Relaxed structures from a DFT study of interstitial Ti in BeO (P63mc)

They can include metastable forms and reference structures, such as a clean host or a free molecule. Learned potentials proposed many of the starting structures, and made any amorphous part.

A periodic cell (Be52O52Ti, charge -4, net moment 2 μB), relaxed in HSE06 with forces of up to 0.16 eV/Å left:
105
Lattice="6.7271 6.991 0 -2.6908 9.3213 0 4.0363 2.3303 8.741" pbc="T T T"
Be 0.053 1.481 0.04
Be 1.394 3.858 0.043
Be 2.727 6.251 0.03
Be 5.394 6.266 0.039
Be 1.287 13.307 0.064
Be 3.962 13.425 0.089
Be 4.076 8.416 0.18
O 4.184 9.892 0.28
Be 5.605 10.637 0.35
O 1.369 8.588 1.644
O 1.367 3.859 1.698
O 3.977 3.927 1.714
O 0.006 6.241 1.741
O 2.665 6.205 1.681
O 5.399 6.214 1.699
O 6.747 8.5 1.73
O -1.343 8.566 1.662
O 0.005 10.884 1.667
O 2.654 10.957 1.728
Be 5.319 12.4 1.658
O 4.04 8.323 1.844
O 3.934 13.307 1.759
Be 4.048 10.038 1.927
O 5.503 10.791 1.942
Be -0.008 7.777 2.147
Be 2.695 3.116 2.228
Be 1.298 5.426 2.168
Be 4.039 5.45 2.211
Be 2.655 7.74 2.233
Be -1.318 10.088 2.219
Be 1.369 10.148 2.192
Be 2.66 12.47 2.232
Be 5.41 7.716 2.293
Be 6.797 10.055 2.317
Be 4.042 14.783 2.261
O 1.325 5.418 3.79
O 4.06 5.446 3.819
O -0.037 7.824 3.766
O 2.653 7.795 3.838
O 1.323 10.139 3.826
O 5.266 12.42 3.827
O 2.677 3.116 3.867
O 5.413 7.767 3.917
O 8.086 7.778 3.87
O 4.003 10.096 3.869
O 6.774 10.078 3.927
O 2.65 12.455 3.873
O 4.027 14.8 3.902
Be 6.583 13.207 4.168
Be 2.697 6.21 4.253
Be 1.284 8.579 4.318
Be 5.34 10.915 4.299
Be 1.35 3.904 4.406
Be 4.052 8.598 4.354
Be 6.756 8.553 4.438
Be 0.002 10.895 4.416
Be 2.693 10.892 4.361
Be 4.02 13.202 4.373
Be 5.383 15.543 4.441
Be 4.027 3.895 4.455
Be 5.357 6.213 4.461
O 6.534 13.228 5.703
O 2.704 6.236 5.769
O 1.28 8.632 5.889
O 4.011 3.792 6.02
O 9.398 8.57 6.046
O 4.129 8.651 6.001
O 2.685 10.9 6.011
O 5.405 10.919 6.001
O 3.981 13.237 6.045
O 5.35 6.264 6.076
O 6.779 8.602 6.05
O 8.071 10.962 6.053
O 5.336 15.579 6.062
Be 7.997 12.626 6.2
Be 2.688 7.884 6.324
Be 4.054 10.219 6.533
Be 5.376 12.483 6.474
Be 2.706 3.169 6.59
Be 5.477 7.777 6.573
Be 8.097 7.781 6.608
Be 1.356 10.111 6.575
Be 6.743 10.172 6.572
Be 2.642 12.471 6.567
Be 4.011 14.786 6.595
Be 6.881 14.657 6.686
Be 3.809 6.115 6.946
O 7.785 13.518 7.383
Be 8.911 14.276 8.027
O 4.108 10.384 8.137
O 6.757 5.425 8.245
O 5.686 7.659 8.166
O 6.75 10.129 8.234
O 2.735 12.449 8.234
O 5.486 12.521 8.175
O 8.05 17.269 8.218
O 4.16 5.28 8.328
O 8.104 7.872 8.26
O 9.432 10.105 8.257
O 6.622 15.054 8.346
Ti 3.774 8.364 8.372
Be 2.729 10.909 8.729
Be 5.438 10.982 8.722
Be 4.104 13.22 8.732
Be 6.926 13.263 8.675

A periodic cell (Be52O52Ti, charge -2, net moment 2 μB), relaxed in HSE06 with forces of up to 0.16 eV/Å left:
105
Lattice="6.7271 6.991 0 -2.6908 9.3213 0 4.0363 2.3303 8.741" pbc="T T T"
Be 4.284 8.723 0
Be 1.333 13.225 0.001
Be 0.094 4.276 1.415
Be 5.82 9.497 1.419
O 5.356 6.168 1.65
O 2.648 10.895 1.649
O 4.024 13.23 1.646
O 4.058 3.889 1.662
O 0.023 6.16 1.739
O 2.748 6.306 1.658
O -1.321 8.499 1.655
O 1.358 8.561 1.661
O 4.093 8.605 1.732
O -0.039 10.888 1.655
O 1.546 4.076 1.794
O 6.692 8.304 1.763
O 5.274 10.963 1.909
Be 2.684 3.119 2.198
Be 4.03 5.43 2.175
Be 0.015 7.768 2.175
Be 2.717 7.824 2.186
Be -1.355 10.074 2.202
Be 1.307 10.12 2.169
Be 2.684 12.445 2.171
Be 4.042 14.766 2.165
Be 1.495 5.55 2.297
Be 5.373 7.638 2.265
Be 3.936 10.17 2.294
Be 5.296 12.51 2.303
O 2.685 3.087 3.827
O 4.025 5.447 3.833
O -0.004 7.794 3.823
O 2.687 7.795 3.848
O 8.079 7.76 3.845
O 1.339 10.118 3.818
O 2.701 12.432 3.812
O 4.039 14.769 3.807
O 1.361 5.505 3.904
O 5.358 7.774 3.854
O 3.99 10.122 3.899
O 5.356 12.49 3.904
O 6.704 10.131 3.977
Be 4.019 3.849 4.305
Be 1.307 3.876 4.343
Be 5.408 6.24 4.325
Be 1.327 8.574 4.35
Be 6.738 8.611 4.346
Be 2.694 6.251 4.408
Be 4.035 8.572 4.381
Be -0.015 10.872 4.357
Be 2.669 10.893 4.407
Be 5.402 10.884 4.404
Be 4.009 13.234 4.403
Be 6.71 13.25 4.386
Be 5.374 15.553 4.371
O 4.02 3.811 5.88
O 5.446 6.275 5.892
O 9.406 8.524 5.979
O 1.306 8.579 5.967
O 4.053 8.581 5.991
O 6.76 8.574 5.998
O 2.676 10.877 6.035
O 8.078 10.896 5.992
O 3.992 13.233 6.03
O 6.673 13.255 5.993
O 5.371 15.547 6.011
O 2.697 6.247 6.054
O 5.364 10.915 6.062
Be 4.147 5.381 6.299
Be 2.67 3.091 6.479
Be 5.424 7.814 6.488
Be 8.064 7.78 6.545
Be 2.679 7.885 6.507
Be 7.978 12.419 6.51
Be 1.325 10.12 6.558
Be 4.045 10.115 6.611
Be 6.739 10.127 6.573
Be 2.659 12.434 6.585
Be 5.338 12.455 6.579
Be 4.02 14.784 6.58
Be 6.707 14.787 6.552
O 4.478 5.185 7.736
O 5.509 7.843 8.079
O 2.6 8.093 8.056
O 9.404 9.993 8.073
O 7.756 12.394 8.064
O 6.785 5.462 8.217
O 8.082 7.769 8.198
O 4.066 10.114 8.226
O 6.737 10.114 8.206
O 2.691 12.365 8.215
O 5.297 12.459 8.216
O 6.711 14.794 8.199
O 8.033 17.138 8.2
Ti 2.885 6.127 8.439
Be 3.93 3.954 8.593
Be 5.273 6.284 8.584
Be 4.051 8.279 8.733
Be 6.762 8.607 8.695
Be 9.403 8.55 8.705
Be 2.717 10.855 8.732
Be 5.394 10.872 8.712
Be 3.967 13.226 8.732
Be 6.627 13.225 8.712
Be 8.035 15.614 8.711

A periodic cell (Be52O52Ti, charge -4), relaxed in HSE06:
105
Lattice="6.7271 6.991 0 -2.6908 9.3213 0 4.0363 2.3303 8.741" pbc="T T T"
Be 0.054 1.496 0.04
Be 5.405 6.264 0.035
Be 1.43 3.823 0.077
Be 2.748 6.241 0.066
Be 1.299 13.305 0.071
Be 3.976 13.434 0.102
Be 4.079 8.417 0.187
O 4.194 9.894 0.284
Be 5.61 10.632 0.345
Be 5.343 12.434 1.532
O 1.366 8.583 1.636
O 1.375 3.847 1.715
O 3.981 3.926 1.718
O 0.033 6.23 1.696
O 2.684 6.207 1.704
O 5.408 6.212 1.698
O 6.745 8.505 1.73
O -1.34 8.565 1.658
O 0.004 10.88 1.671
O 2.65 10.956 1.722
O 4.044 8.327 1.846
O 3.944 13.304 1.756
O 5.516 10.824 1.926
Be 4.059 10.057 1.951
Be -0.006 7.76 2.134
Be 2.702 3.111 2.24
Be 1.307 5.422 2.166
Be 4.05 5.449 2.222
Be 2.659 7.743 2.236
Be -1.323 10.089 2.226
Be 1.366 10.143 2.19
Be 2.667 12.47 2.23
Be 5.412 7.716 2.296
Be 6.793 10.062 2.323
Be 4.049 14.778 2.264
O 1.322 5.416 3.791
O 4.063 5.446 3.826
O -0.037 7.817 3.756
O 2.646 7.799 3.835
O 1.318 10.137 3.824
O 4.002 10.11 3.834
O 5.268 12.426 3.847
O 2.675 3.115 3.874
O 5.403 7.768 3.92
O 8.076 7.778 3.878
O 6.765 10.074 3.932
O 2.649 12.459 3.869
O 4.03 14.799 3.899
Be 6.582 13.205 4.174
Be 2.696 6.21 4.253
Be 1.279 8.577 4.319
Be 4.038 8.611 4.343
Be 2.687 10.899 4.347
Be 5.343 10.926 4.289
Be 1.343 3.902 4.41
Be -0.007 10.895 4.418
Be 4.023 13.202 4.372
Be 5.384 15.541 4.44
Be 4.027 3.897 4.459
Be 5.363 6.216 4.464
Be 6.734 8.547 4.464
O 6.539 13.235 5.708
O 2.702 6.237 5.77
O 1.275 8.633 5.894
O 4.005 3.791 6.022
O 9.382 8.572 6.047
O 4.07 8.711 5.965
O 2.67 10.917 5.996
O 5.405 10.925 5.996
O 3.982 13.235 6.048
O 5.37 6.245 6.073
O 6.739 8.588 6.08
O 8.061 10.958 6.059
O 5.343 15.574 6.064
Be 8 12.623 6.204
Be 2.695 7.874 6.31
Be 4.043 10.245 6.485
Be 5.377 12.484 6.465
Be 2.699 3.173 6.59
Be 8.073 7.781 6.612
Be 1.34 10.121 6.556
Be 6.732 10.155 6.576
Be 2.637 12.48 6.563
Be 4.02 14.781 6.593
Be 5.387 7.725 6.663
Be 6.874 14.661 6.681
Be 3.842 6.166 6.939
O 7.778 13.516 7.39
Be 8.894 14.271 8.021
O 4.089 10.36 8.109
O 6.777 5.412 8.249
O 6.747 10.119 8.246
O 2.735 12.449 8.235
O 5.482 12.504 8.175
O 8.065 17.259 8.204
O 4.172 5.307 8.334
O 5.694 7.633 8.266
O 8.111 7.871 8.265
Ti 3.799 8.369 8.279
O 9.438 10.106 8.259
O 6.638 15.058 8.354
Be 2.723 10.911 8.739
Be 5.435 10.972 8.72
Be 4.109 13.211 8.736
Be 6.921 13.251 8.684

A periodic cell (Be52O52Ti, charge -4), relaxed in HSE06:
105
Lattice="6.7271 6.991 0 -2.6908 9.3213 0 4.0363 2.3303 8.741" pbc="T T T"
Be 0.053 1.488 0.041
Be 2.735 6.245 0.04
Be 5.401 6.265 0.039
Be 1.405 3.849 0.053
Be 1.291 13.307 0.064
Be 3.964 13.427 0.092
Be 4.078 8.415 0.186
O 4.191 9.892 0.286
Be 5.612 10.636 0.351
O 1.367 8.587 1.644
Be 5.33 12.412 1.575
O 1.369 3.857 1.7
O 3.978 3.927 1.713
O 0.011 6.244 1.721
O 2.668 6.205 1.686
O 5.401 6.212 1.699
O 6.745 8.505 1.731
O -1.345 8.571 1.663
O 0.005 10.884 1.668
O 2.655 10.955 1.725
O 4.041 8.322 1.847
O 3.939 13.303 1.757
Be 4.055 10.046 1.939
O 5.506 10.81 1.938
Be -0.012 7.772 2.143
Be 2.696 3.116 2.23
Be 1.293 5.426 2.165
Be 4.04 5.45 2.213
Be 2.655 7.741 2.234
Be -1.321 10.093 2.223
Be 1.368 10.147 2.192
Be 2.663 12.469 2.231
Be 5.411 7.716 2.295
Be 6.793 10.064 2.32
Be 4.044 14.778 2.262
O 1.32 5.419 3.791
O 4.058 5.445 3.82
O -0.039 7.822 3.763
O 2.652 7.798 3.838
O 1.322 10.139 3.826
O 5.265 12.421 3.849
O 2.675 3.116 3.867
O 5.412 7.767 3.918
O 8.084 7.78 3.873
O 4.003 10.097 3.857
O 6.772 10.076 3.928
O 2.65 12.455 3.872
O 4.025 14.798 3.901
Be 6.579 13.207 4.173
Be 2.694 6.21 4.251
Be 1.281 8.578 4.317
Be 5.341 10.919 4.298
Be 1.347 3.904 4.406
Be 4.051 8.601 4.352
Be 6.752 8.553 4.446
Be 0 10.896 4.418
Be 2.693 10.893 4.358
Be 4.021 13.2 4.375
Be 5.381 15.543 4.441
Be 4.026 3.894 4.455
Be 5.357 6.213 4.46
O 6.536 13.234 5.71
O 2.699 6.239 5.768
O 1.277 8.627 5.889
O 4.01 3.789 6.019
O 9.399 8.568 6.047
O 4.125 8.661 5.993
O 2.683 10.903 6.007
O 5.406 10.918 6.004
O 3.978 13.238 6.049
O 5.351 6.261 6.075
O 6.769 8.599 6.061
O 8.07 10.963 6.055
O 5.33 15.581 6.06
Be 7.997 12.624 6.202
Be 2.69 7.885 6.322
Be 4.051 10.222 6.522
Be 5.373 12.483 6.47
Be 2.704 3.168 6.589
Be 5.46 7.766 6.591
Be 8.093 7.781 6.608
Be 1.356 10.108 6.57
Be 6.743 10.168 6.574
Be 2.64 12.472 6.567
Be 4.011 14.785 6.595
Be 6.881 14.653 6.687
Be 3.819 6.126 6.937
O 7.783 13.512 7.391
Be 8.905 14.269 8.029
O 4.103 10.38 8.135
O 6.763 5.422 8.248
O 5.685 7.651 8.188
O 6.749 10.126 8.24
O 2.734 12.447 8.237
O 5.485 12.516 8.177
O 8.06 17.263 8.215
O 4.163 5.291 8.329
O 8.109 7.873 8.262
Ti 3.781 8.367 8.326
O 9.435 10.105 8.258
O 6.626 15.056 8.343
Be 2.728 10.912 8.74
Be 5.438 10.981 8.726
Be 4.104 13.218 8.733
Be 6.924 13.252 8.683

A periodic cell (Be52O52Ti, charge -1, net moment 1 μB), relaxed in HSE06 with forces of up to 0.12 eV/Å left:
105
Lattice="6.7271 6.991 0 -2.6908 9.3213 0 4.0363 2.3303 8.741" pbc="T T T"
Be 0.063 1.573 0.014
Be 0.095 4.531 1.31
O 5.35 6.203 1.639
O 2.725 6.287 1.648
O -1.316 8.487 1.648
O 1.34 8.555 1.648
O 2.653 10.893 1.633
O 4.003 13.254 1.642
O 4.04 3.899 1.651
O 6.738 8.31 1.722
O 4.037 8.59 1.651
O -0.03 10.89 1.652
O 0.024 6.167 1.773
O 1.474 4.065 1.889
O 5.278 11.031 1.919
Be 6.579 9.823 2.024
Be 2.691 3.128 2.198
Be 4.028 5.443 2.169
Be 5.342 7.719 2.184
Be 0.013 7.758 2.187
Be 2.698 7.819 2.179
Be -1.313 10.025 2.207
Be 1.321 10.119 2.169
Be 3.988 10.147 2.221
Be 2.679 12.443 2.161
Be 4.025 14.782 2.163
Be 5.261 12.542 2.329
Be 1.494 5.562 2.352
O 2.687 3.08 3.829
O 4.016 5.444 3.827
O 8.087 7.75 3.842
O -0.009 7.79 3.835
O 2.678 7.786 3.835
O 5.353 7.78 3.809
O 1.337 10.115 3.82
O 6.702 10.073 3.805
O 2.697 12.43 3.804
O 4.032 14.771 3.805
O 1.351 5.499 3.937
O 3.995 10.106 3.861
O 5.351 12.49 3.925
Be 4.022 3.845 4.304
Be 1.322 3.868 4.317
Be 5.393 6.239 4.302
Be 6.732 8.554 4.33
Be 5.373 10.876 4.35
Be 2.692 6.249 4.412
Be 1.324 8.572 4.352
Be 4.022 8.564 4.358
Be -0.007 10.874 4.372
Be 2.675 10.886 4.381
Be 3.997 13.235 4.404
Be 6.704 13.252 4.407
Be 5.371 15.542 4.375
O 4.016 3.805 5.884
O 5.425 6.257 5.886
O 1.298 8.58 5.97
O 4.033 8.562 5.976
O 6.752 8.574 5.952
O 9.403 8.554 6.014
O 2.681 10.874 6.022
O 5.371 10.889 6.012
O 8.05 10.873 5.974
O 3.989 13.229 6.034
O 6.676 13.245 6.019
O 5.363 15.55 6.016
O 2.681 6.226 6.056
Be 4.119 5.373 6.293
Be 5.415 7.801 6.445
Be 2.675 3.127 6.519
Be 2.653 7.85 6.506
Be 8.063 7.787 6.54
Be 6.716 10.106 6.531
Be 7.981 12.41 6.515
Be 1.326 10.123 6.555
Be 4.035 10.098 6.571
Be 2.659 12.426 6.572
Be 5.337 12.441 6.559
Be 4.015 14.784 6.565
Be 6.701 14.787 6.557
O 4.388 5.157 7.751
O 5.521 7.831 8.023
O 2.566 8.026 8.062
O 7.803 12.338 8.104
O 6.748 5.469 8.217
O 8.089 7.8 8.192
O 4.054 10.076 8.201
O 6.709 10.091 8.188
O 9.401 10.163 8.187
O 2.711 12.358 8.222
O 5.306 12.437 8.201
O 6.694 14.785 8.199
O 8.028 17.158 8.198
Be 5.261 6.268 8.535
Ti 2.907 6.058 8.56
Be 4.033 8.293 8.631
Be 6.741 8.566 8.693
Be 9.406 8.599 8.72
Be 2.717 10.832 8.728
Be 5.351 10.863 8.716
Be 8.011 10.883 8.724
Be 3.995 13.224 8.733
Be 6.639 13.212 8.713
Be 5.36 15.562 8.735
Be 8.019 15.612 8.712

A periodic cell (Be52O52Ti, charge +4), relaxed in DD-RSH-CAM:
105
Lattice="6.7271 6.991 0 -2.6908 9.3213 0 4.0363 2.3303 8.741" pbc="T T T"
Be 1.362 3.89 0.02
Be 0.009 6.195 0.017
Be 2.682 6.216 0.018
Be 1.367 8.543 0.021
Be 3.996 8.576 0.05
Be 2.699 10.867 0.025
Be 5.375 10.881 0.018
Be 1.35 13.184 0.021
Be 0.058 10.889 0.058
Be 4.038 13.14 0.054
Ti 6.733 6.986 0.793
O 1.351 3.868 1.668
O 4.046 3.89 1.682
O 0.001 6.22 1.657
O 2.711 6.209 1.661
O 1.337 8.539 1.67
O 4.042 8.546 1.686
O 0.011 10.869 1.712
O 2.696 10.87 1.688
O 5.399 10.86 1.662
O 4.037 13.192 1.696
O 5.436 6.237 1.809
O 6.738 8.479 1.813
O -1.393 8.57 1.816
Be 2.697 3.124 2.201
Be 1.35 5.438 2.19
Be 3.995 5.419 2.217
Be 0.052 7.725 2.223
Be 2.677 7.757 2.201
Be 1.373 10.08 2.204
Be 4.048 10.112 2.205
Be 6.737 10.149 2.217
Be 2.686 12.408 2.2
Be 5.412 12.407 2.207
Be 5.245 7.846 2.413
Be -1.208 10.165 2.427
Be 4.043 14.589 2.416
O 1.35 5.436 3.835
O 2.692 7.764 3.839
O 6.739 10.096 3.845
O 5.396 12.418 3.849
O 2.71 3.103 3.902
O 4.042 5.434 3.869
O 0.007 7.754 3.855
O 5.368 7.775 3.937
O 1.355 10.098 3.905
O 4.045 10.092 3.867
O 2.695 12.417 3.904
O 4.045 14.725 3.943
O 8.105 7.775 3.969
Be 4.047 3.905 4.296
Be 2.721 10.854 4.284
Be 1.326 3.91 4.359
Be 2.671 6.222 4.367
Be 5.388 6.211 4.425
Be 1.349 8.499 4.364
Be 4.007 8.535 4.415
Be 6.712 8.575 4.425
Be 0.022 10.88 4.376
Be 5.408 10.879 4.372
Be 4.085 13.172 4.412
Be 6.739 13.19 4.389
Be 5.41 15.492 4.429
O 2.673 6.242 6.014
O 5.41 6.227 6.042
O 1.337 8.518 6.02
O 4.034 8.513 6.036
O 6.701 8.557 6.042
O 5.429 10.873 6.018
O 8.069 10.891 6.015
O 4.066 13.184 6.041
O 6.733 13.198 6.047
O 5.375 15.488 6.046
O 9.411 8.535 6.15
O 4.048 3.911 6.152
O 2.724 10.851 6.154
Be 2.633 3.157 6.367
Be 1.357 10.009 6.366
Be 2.763 12.451 6.365
Be 4.033 5.643 6.501
Be 7.892 7.652 6.507
Be 4.226 9.995 6.499
Be 2.678 7.767 6.579
Be 5.38 7.766 6.592
Be 6.746 10.108 6.581
Be 5.421 12.415 6.585
Be 8.066 12.449 6.572
Be 4.042 14.73 6.592
Be 6.723 14.723 6.587
Be 4.048 4.026 7.82
Be 9.302 8.469 7.817
Be 2.825 10.794 7.821
O 4.037 5.507 8.136
O 8.021 7.723 8.136
O 4.112 10.062 8.136
O 6.725 5.404 8.24
O 2.678 7.783 8.228
O 5.388 7.762 8.229
O 6.761 10.1 8.229
O 9.477 10.067 8.166
O 2.649 12.391 8.176
O 5.38 12.42 8.24
O 8.085 12.416 8.229
O 6.738 14.76 8.24
O 8.078 17.139 8.171

A periodic cell (Be52O52Ti, charge +3, net moment 1 μB), relaxed in DD-RSH-CAM with forces of up to 0.13 eV/Å left:
105
Lattice="6.7271 6.991 0 -2.6908 9.3213 0 4.0363 2.3303 8.741" pbc="T T T"
Be 1.362 13.231 0.005
O 1.285 3.901 1.589
O -0.001 6.222 1.616
O 2.663 6.243 1.602
O 5.387 6.245 1.604
O -1.368 8.529 1.627
O 1.321 8.557 1.62
O 4.019 8.551 1.609
O 6.714 8.56 1.613
O -0.042 10.839 1.589
O 2.668 10.86 1.605
O 5.344 10.884 1.618
O 4.045 13.213 1.608
O 4.004 3.887 1.802
Be 2.51 3.02 2.027
Be 1.329 5.455 2.139
Be 4.02 5.582 2.08
Be 2.66 7.804 2.143
Be 5.371 7.817 2.123
Be 1.318 10.093 2.141
Be 4.017 10.088 2.147
Be 6.667 10.108 2.148
Be 2.786 12.366 2.084
Be 5.41 12.427 2.125
Be 4.028 14.759 2.114
Be -0.01 7.769 2.154
Be -1.39 10.064 2.15
O 2.338 2.919 3.707
O 1.377 5.425 3.806
O 4.053 5.687 3.755
O 7.999 7.691 3.812
O -0.014 7.768 3.815
O 2.652 7.823 3.805
O 5.379 7.835 3.787
O 1.303 10.144 3.809
O 4.016 10.083 3.804
O 6.634 10.103 3.804
O 2.888 12.344 3.759
O 5.447 12.423 3.792
O 3.993 14.732 3.828
Ti 3.869 3.813 3.933
Be 5.414 6.366 4.21
Be 4.172 13.165 4.209
Be 2.64 6.324 4.344
Be 1.318 8.567 4.34
Be 4.015 8.566 4.334
Be 6.704 8.567 4.337
Be -0.113 10.751 4.348
Be 2.713 10.802 4.347
Be 5.34 10.864 4.336
Be 7.899 10.879 4.345
Be 6.753 13.218 4.339
Be 5.376 15.51 4.351
Be 5.444 4.709 5.663
O 4.153 3.973 5.983
O 2.653 6.25 5.992
O 5.402 6.166 6.002
O 4.036 8.538 5.991
O 1.331 8.56 5.997
O 6.718 8.552 6
O 9.401 8.568 5.99
O 2.68 10.849 5.995
O 5.356 10.891 5.992
O 8.058 10.888 5.98
O 6.708 13.217 5.996
O 3.989 13.26 6.006
O 5.411 15.562 6.024
Be 2.669 7.811 6.54
Be 1.322 10.084 6.538
Be 4.039 10.079 6.543
Be 6.697 10.108 6.537
Be 8.037 12.446 6.537
Be 6.753 14.768 6.548
Be 3.874 5.558 6.648
Be 8.065 7.797 6.553
Be 5.376 7.85 6.551
Be 9.302 10.062 6.572
Be 5.433 12.399 6.552
Be 2.697 12.25 6.652
Be 4.219 14.875 6.703
O 4.005 5.458 8.191
O 6.738 5.46 8.25
O 2.678 7.778 8.175
O 5.369 7.777 8.159
O 8.065 7.772 8.21
O 4.023 10.1 8.178
O 6.711 10.11 8.167
O 9.407 10.115 8.159
O 2.675 12.414 8.195
O 5.365 12.432 8.161
O 8.053 12.439 8.168
O 6.709 14.774 8.213
O 8.06 17.097 8.173
Be 4.014 3.892 8.728
Be 5.339 6.256 8.718
Be 4.021 8.556 8.714
Be 6.704 8.571 8.705
Be 9.423 8.559 8.703
Be 2.68 10.846 8.738
Be 5.364 10.873 8.716
Be 8.043 10.893 8.712
Be 4.032 13.171 8.719
Be 6.712 13.2 8.707
Be 9.37 13.23 8.735
Be 8.076 15.548 8.701

A periodic cell (Be52O52Ti, charge +2, net moment 2 μB), relaxed in DD-RSH-CAM with forces of up to 0.14 eV/Å left:
105
Lattice="6.7271 6.991 0 -2.6908 9.3213 0 4.0363 2.3303 8.741" pbc="T T T"
Be 0.001 1.563 0.014
Be 1.351 3.887 0.011
Be 0.017 6.208 0.036
Be 2.689 6.222 0.007
Be 5.355 6.233 0.044
Be -1.342 8.572 0.036
Be 1.377 8.552 0.025
Be 2.7 10.883 0.027
Be 5.404 10.86 0.021
Be 1.332 13.229 0
Be 4.04 13.214 0.03
O 4.024 3.921 1.632
O 1.341 8.524 1.639
O 4.048 8.515 1.627
O -0.028 10.901 1.625
O 5.425 10.882 1.633
O 4.065 13.231 1.645
O 1.362 3.897 1.653
O 0.001 6.205 1.659
O 2.682 6.226 1.651
O 5.382 6.213 1.668
O -1.339 8.562 1.661
O 6.725 8.553 1.655
O 2.697 10.886 1.801
Be 2.691 7.764 2.149
Be 1.221 10.049 2.113
Be 4.168 10.036 2.113
Be 2.693 12.59 2.144
Be 2.697 3.126 2.179
Be 1.35 5.439 2.195
Be 4.019 5.47 2.194
Be -0.023 7.742 2.171
Be 5.407 7.749 2.171
Be -1.363 10.115 2.188
Be 6.769 10.103 2.19
Be 5.392 12.424 2.19
Be 4.052 14.786 2.198
O 1.052 9.936 3.731
O 4.337 9.932 3.732
O 2.735 3.107 3.843
O 3.999 5.51 3.849
O -0.053 7.696 3.832
O 5.425 7.714 3.83
O 2.679 7.804 3.833
O 8.026 7.779 3.844
O 6.809 10.101 3.847
O 5.363 12.399 3.849
O 2.697 12.776 3.785
O 4.072 14.808 3.849
O 1.349 5.443 3.852
Ti 2.693 10.891 3.995
Be 1.229 8.461 4.245
Be 4.139 8.46 4.248
Be 1.385 3.89 4.377
Be 4.012 3.994 4.386
Be 2.672 6.229 4.376
Be 5.397 6.206 4.372
Be 6.731 8.547 4.371
Be -0.096 10.874 4.368
Be 5.496 10.854 4.371
Be 6.714 13.17 4.377
Be 4.079 13.304 4.39
Be 5.374 15.559 4.375
Be 2.687 9.363 5.651
O 4.05 3.888 6.034
O 2.688 6.199 6.045
O 5.381 6.227 6.031
O 1.408 8.595 6.028
O 3.967 8.593 6.02
O 6.707 8.553 6.031
O 9.392 8.568 6.035
O 5.415 10.895 6.043
O 8.086 10.887 6.036
O 4.047 13.212 6.041
O 6.737 13.223 6.043
O 5.402 15.549 6.038
O 2.694 10.817 6.164
Be 2.688 3.138 6.573
Be 4.055 5.429 6.577
Be 5.43 7.744 6.586
Be 8.048 7.78 6.574
Be 6.761 10.102 6.573
Be 8.063 12.416 6.582
Be 2.699 12.489 6.601
Be 5.402 12.457 6.581
Be 6.683 14.742 6.593
Be 4.042 14.775 6.571
Be 2.694 7.612 6.684
Be 1.197 10.21 6.717
Be 4.187 10.2 6.713
O 4.046 5.44 8.21
O 6.731 5.454 8.202
O 2.697 7.763 8.235
O 5.377 7.776 8.202
O 8.067 7.783 8.21
O 6.735 10.102 8.209
O 9.426 10.103 8.212
O 2.696 12.44 8.216
O 5.399 12.445 8.24
O 8.071 12.438 8.241
O 6.737 14.762 8.228
O 4.062 10.108 8.261
O 8.051 17.105 8.263
Be 8.081 10.865 8.733
Be 4.031 13.231 8.74

A periodic cell (Be52O52Ti, charge +1, net moment 3 μB), relaxed in DD-RSH-CAM with forces of up to 0.20 eV/Å left:
105
Lattice="6.7271 6.991 0 -2.6908 9.3213 0 4.0363 2.3303 8.741" pbc="T T T"
Be 0.002 4.672 1.274
O 4.019 3.899 1.643
O 5.37 6.229 1.643
O -1.342 8.526 1.637
O 1.342 8.547 1.643
O 6.728 8.527 1.643
O 4.034 8.573 1.639
O -0.02 10.891 1.634
O 2.691 10.887 1.629
O 4.012 13.229 1.643
O 1.294 3.933 1.698
O 0.011 6.159 1.705
O 2.708 6.233 1.658
O 5.45 10.926 1.861
Be 2.712 3.096 2.181
Be 4.049 5.45 2.186
Be 0 7.805 2.184
Be 2.697 7.794 2.185
Be 5.366 7.764 2.17
Be -1.338 10.078 2.175
Be 1.335 10.11 2.167
Be 3.997 10.098 2.214
Be 2.665 12.438 2.167
Be 4.02 14.785 2.177
Be 1.489 5.532 2.33
Be 6.719 9.942 2.335
Be 5.233 12.515 2.339
O 2.677 3.108 3.804
O 4.024 5.446 3.84
O -0.01 7.774 3.806
O 2.687 7.771 3.838
O 5.38 7.777 3.811
O 8.069 7.763 3.816
O 1.335 10.112 3.803
O 4.02 10.107 3.834
O 2.683 12.432 3.81
O 4.029 14.766 3.817
O 1.359 5.458 3.892
O 6.731 10.073 3.888
O 5.35 12.463 3.894
Be 4.027 3.872 4.339
Be 5.384 6.224 4.34
Be 1.327 8.567 4.337
Be 4.04 8.555 4.349
Be 1.353 3.867 4.385
Be 2.707 6.234 4.428
Be 6.731 8.517 4.388
Be -0.009 10.875 4.354
Be 2.673 10.882 4.361
Be 5.363 10.878 4.392
Be 3.993 13.229 4.397
Be 6.705 13.241 4.388
Be 5.373 15.54 4.356
O 4.024 3.843 5.956
O 5.403 6.221 5.965
O 6.731 8.537 6
O 1.303 8.581 5.952
O 4.054 8.569 5.971
O 9.4 8.555 5.995
O 2.682 10.87 6.001
O 5.376 10.887 6.016
O 8.056 10.852 5.989
O 4.004 13.214 6.019
O 6.684 13.232 5.992
O 5.378 15.544 5.997
O 2.682 6.222 6.109
Be 2.676 3.109 6.53
Be 4.118 5.366 6.473
Be 5.393 7.77 6.49
Be 8.072 7.77 6.54
Be 2.663 7.892 6.473
Be 1.318 10.125 6.532
Be 4.035 10.12 6.529
Be 6.711 10.081 6.544
Be 2.677 12.409 6.541
Be 5.347 12.441 6.55
Be 7.956 12.379 6.507
Be 4.054 14.764 6.529
Be 6.718 14.778 6.531
O 4.334 5.199 8.036
O 2.622 8.158 8.033
O 5.424 7.776 8.127
O 7.739 12.256 8.078
O 6.79 5.448 8.187
O 8.075 7.777 8.196
O 6.685 10.038 8.195
O 4.067 10.134 8.187
O 9.39 10.134 8.19
O 2.709 12.356 8.193
O 5.303 12.439 8.197
O 6.737 14.769 8.189
O 8.012 17.176 8.19
Be 4.034 8.588 8.546
Ti 9.418 13.22 8.462
Be 5.427 6.186 8.554
Be 4.091 3.799 8.695
Be 6.728 8.529 8.707
Be 9.388 8.587 8.722
Be 7.983 10.828 8.707
Be 2.692 10.855 8.714
Be 5.376 10.886 8.718
Be 4.005 13.202 8.715
Be 6.625 13.19 8.705
Be 5.4 15.55 8.72
Be 8.024 15.654 8.694
